DFT results

r2SCAN predicts that Sr2Ge3Se8 (C2/m) (remark: doubtful: the gap is so narrow that the bands may be crossed or inverted) has a theoretical smallest direct gap of 0.125 eV.
LDA predicts that bromoform (CHBr3) (P63) (at 8 GPa) has a theoretical smallest direct gap of 2.826 eV.
r2SCAN gives ordered Ga0.5Al0.5N (Cm) (+1.5% biaxial strain in the (100) plane, other dimensions held) a theoretical smallest direct gap of 3.188 eV.
HSE06+D3 predicts that C7H5Sb (Pc) has a theoretical smallest direct gap of 2.842 eV.
optB88-vdW gives BaCu2O2 (I41/amd) (+2% uniaxial strain along [100], other dimensions held) a theoretical smallest direct gap of 1.275 eV.
HSE06 predicts that LiHfCoGe (F-43m) has a theoretical smallest direct gap of 2.471 eV, a hole mass (harmonic mean over directions) of 0.977 m_e, a shear modulus (Hill average) of 96.82 GPa, a Young's modulus (Hill average) of 240.7 GPa, an elastic constant C11 of 257.9 GPa and an elastic constant C12 of 105.3 GPa.
HSE06 predicts that AgLiIn2Te4 (I-4) has a theoretical smallest direct gap of 1.630 eV.
PBEsol predicts that Na2CdBr4 (Cmmm) (-2.25% uniaxial strain along [001]) has a theoretical smallest direct gap of 3.117 eV.
HSE06 predicts that Bi2InO4F (C2/m) (+1.6% biaxial strain in the (001) plane) has a theoretical smallest direct gap of 3.406 eV and a median energy of the optical transitions of 7.505 eV.
r2SCAN gives Pb3CdSSe3 (P4mm) (remark: doubtful: the gap is so narrow that the bands may be crossed or inverted) a theoretical smallest direct gap of 0.588 eV.
r²SCAN0 gives GeAs4STe6 (P-3m1) (+1.5% biaxial strain in the (0001) plane) a theoretical smallest direct gap of 1.148 eV.
r2SCAN gives MgCd2Zn3Te6 (P3m1) a theoretical smallest direct gap of 1.435 eV.
MS1 gives Pb2ZrSnO6 (Pmm2) (+2% biaxial strain in the (001) plane) a theoretical smallest direct gap of 2.983 eV.
HSE06 predicts that Lu8O8H7F (R3m) has a theoretical smallest direct gap of 4.330 eV and a hole mass (harmonic mean over directions) of 1.105 m_e.
r2SCAN predicts that AgGaO2 (silver gallium oxide) (Pna2_1) has a theoretical smallest direct gap of 0.740 eV. When it is measured, the band gap is 2.18 eV (β, cristobalite structure).
evGW@r²SCAN predicts that NaCd2InSe4 (I-42m) (on the lattice of AgCd2InSe4) has a theoretical smallest direct gap of 2.529 eV.
RS-DDH gives C18H16S2 (P21/c) a theoretical smallest direct gap of 4.713 eV.
HSE06 gives PbMg2Se2Te (Immm) (+2.25% uniaxial strain along [001], other dimensions held) a theoretical smallest direct gap of 1.698 eV, a hole mass (harmonic mean over directions) of 0.146 m_e, an energy relative to the unstrained cell of 4.062 meV/atom and a uniaxial stress, positive in tension of 2.212 GPa.
HSE06+D3(BJ) predicts that Cd2TeCl2 (P-3m1) has a theoretical smallest direct gap of 1.283 eV.
DSH predicts that Ba2PbO2S2 (P21/m) has a theoretical smallest direct gap of 2.917 eV.
sX-LDA gives wurtzite cadmium sulfide (+1.5% shear strain between [0001] and [11-20]) a theoretical smallest direct gap of 1.747 eV. Experimentally, unstrained CdS (P63mc) has a band gap of 2.58 eV (at 1.3 K).
HSE06 predicts that zincblende zinc telluride has a theoretical smallest direct gap of 2.280 eV. In experiments on ZnTe (F-43m), the band gap is 2.26 eV (298 K).
rev-vdW-DF2 predicts that Zn3SiO2F6 (P-3m1) has a theoretical smallest direct gap of 3.226 eV.
HSE06+D3 predicts that SnSc6Te10 (R-3m) has a theoretical smallest direct gap of 1.370 eV.
GW (G₀W₀@r²SCAN) gives In7P3As3Sb (Imm2) (+3.38% shear strain between [100] and [001]) a theoretical smallest direct gap of 0.365 eV.
PBEsol predicts that SrCaZr2O6 (I-42m) has a theoretical smallest direct gap of 3.766 eV.
r²SCAN+D3(BJ)-ATM predicts that C3H12AlN (R3m) has a theoretical smallest direct gap of 6.006 eV.
HSE06 predicts that HfGeO4 (hafnium germanate) (C2/m) (on the lattice of TiGeO4) has a theoretical smallest direct gap of 5.973 eV and a median energy of the optical transitions of 12.37 eV.
LDA predicts that ordered Sn0.75Si0.25SSe (P2/m) (on the lattice of Sn3GeS4Se4) has a theoretical smallest direct gap of 0.865 eV.
HSEsol gives Sr2GeO4 (strontium orthogermanate) (Fddd) a theoretical smallest direct gap of 5.176 eV.
HSE06 gives orthorhombic zinc germanium nitride (+2.25% uniaxial strain along [100], other dimensions held) a theoretical smallest direct gap of 3.126 eV. Experiment gives unstrained ZnGeN2 (orthorhombic, Pna21) a band gap of 3.3 eV (direct).
rVV10 predicts that C6H8B2Te4 (P-1) (at 1 GPa) has a theoretical smallest direct gap of 1.173 eV.